Simulation summary

ordered Ta<sub>0.5</sub>Nb<sub>0.5</sub>Co<sub>5</sub> (C2/m); DFT (PBEsol); magnetization M 0.78 μB/atom
1T-MnSe<sub>2</sub> (P-3m1), +2.25% (0001) biaxial strain, out-of-plane dimension fixed; r²SCAN+rVV10+SOC; magnetization M 1.01 μB/atom; vs measured: MnSe2 (P-3m1): saturation moment per atom 1.3 μB (monolayer, film, approximate, MBE-grown on GaSe-seeded GaAs)
YBaCuFeO5 (P4mm); DFT (r2SCAN) (remark: not the ground state); magnetization M 0.54 μB/atom
Co3Al (I4/mmm); DFT (PBEsol); magnetization M 1.00 μB/atom
Fr<sub>2</sub>MoOBr<sub>5</sub> (I4mm), constrained to the Fr<sub>2</sub>MoOCl<sub>5</sub> lattice; hybrid DFT (HSE06); magnetization M 0.11 μB/atom
VS<sub>2</sub> (vanadium sulfide) (R3m); DFT (PBEsol); magnetization M 0.19 μB/atom
TiVGe (titanium vanadium germanide) (P-62m); DFT (PBEsol); magnetization M 0.19 μB/atom
VSe (vanadium selenide) (P6<sub>3</sub>/mmc), +2% uniaxial deformation along [0001], cell otherwise fixed; hybrid DFT (HSE06) (remark: not the ground state); magnetization M 1.50 μB/atom
intermetallic CoPdNi<sub>4</sub> (P3m1), [11-20] axis strained uniaxially by +1.2%; DFT (PBEsol); magnetization M 0.76 μB/atom
MnZnSe2 (P-4m2); optB86b-vdW (remark: not the ground state); magnetization M 1.25 μB/atom
intermetallic Nb<sub>2</sub>CoIr<sub>3</sub> (C2/m); DFT (PBEsol); magnetization M 0.12 μB/atom
PdNiF6 (R-3), +2.25% shear strain between [0001] and [11-20]; WC; magnetization M 0.25 μB/atom; vs measured: unstrained PdNiF6 (LiSbF6 type, R-3): saturation moment per atom 0.177 μB (4.2 K, magnetization vs 1/H)
intermetallic Mn<sub>3</sub>Pt (Pm-3m); AM05; magnetization M 0.39 μB/atom
cubic perovskite SrFeO<sub>3</sub>, +3% biaxial strain parallel to (110); DFT (PBEsol); magnetization M 0.69 μB/atom; vs measured: unstrained SrFeO3 (Pm-3m): saturation moment per atom 0.7 μB (in a saturating field, 4 K, pulsed-field magnetization along [111])
YCoSi (yttrium cobalt silicide) (P4/nmm); vdW-DF; magnetization M 0.06 μB/atom
intermetallic TiPdCuAu (I-4m2); DFT-LDA; magnetization M 0.08 μB/atom
VHf<sub>2</sub>S<sub>3</sub>Se<sub>3</sub> (P3m1), constrained to the VPt<sub>2</sub>S<sub>3</sub>Se<sub>3</sub> lattice; TASK; magnetization M 0.12 μB/atom
Co<sub>3</sub>N (cobalt nitride) (P-6m2); PBEsol+SOC; magnetization M 0.89 μB/atom
intermetallic Zr<sub>3</sub>VRu<sub>4</sub> (Im-3m); hybrid DFT (HSE06); magnetization M 0.26 μB/atom
Fe<sub>2</sub>O<sub>5</sub> (iron oxide) (C2/m); HSE03 (remark: not the ground state); magnetization M 0.99 μB/atom
γ′-Co<sub>4</sub>N; mBEEF; magnetization M 1.31 μB/atom
tetragonal SrRuO<sub>3</sub> (I4/mcm), [001] axis strained uniaxially by +1%; DFT (r2SCAN); magnetization M 0.40 μB/atom; vs measured: unstrained SrRuO3 (orthorhombic perovskite, Pnma): saturation moment per atom 0.28 μB
Ce<sub>3</sub>Tl<sub>3</sub>Se<sub>2</sub>STe<sub>3</sub> (Cm); hybrid DFT (HSE06); magnetization M 0.25 μB/atom
NiPSe<sub>3</sub> (C2/m), +2.4% biaxial strain parallel to (001); DFT-LDA (remark: not the ground state); magnetization M 0.19 μB/atom
intermetallic TiMnRhSn (F-43m), constrained to the TiMnRhGe lattice; DFT (r2SCAN); magnetization M 0.00 μB/atom
intermetallic MnSn<sub>2</sub> (P4/mmm); hybrid DFT (HSE06) (remark: not the ground state); magnetization M 1.40 μB/atom
WMo2Co2 (I4mm); DFT (r2SCAN); magnetization M 0.42 μB/atom
HfRh2Fe (P4/mmm); DFT-LDA (remark: not the ground state; doubtful: it relaxed to a cell whose proportions differ from the given one's by over 8%); magnetization M 0.50 μB/atom
intermetallic PdV (Pm-3m); DFT (r2SCAN); magnetization M 1.35 μB/atom
ordered Sr<sub>0.5</sub>Ca<sub>0.5</sub>Mn<sub>2</sub>Ge<sub>2</sub> (Cmmm); DFT (PBEsol); magnetization M 0.83 μB/atom
Mo<sub>3</sub>Ge<sub>2</sub>Sn (P3m1); DFT (PBEsol); magnetization M 0.12 μB/atom
Rb<sub>2</sub>LiMoF<sub>6</sub> (rubidium lithium molybdenum fluoride) (Fm-3m); DFT (PBEsol); magnetization M 0.30 μB/atom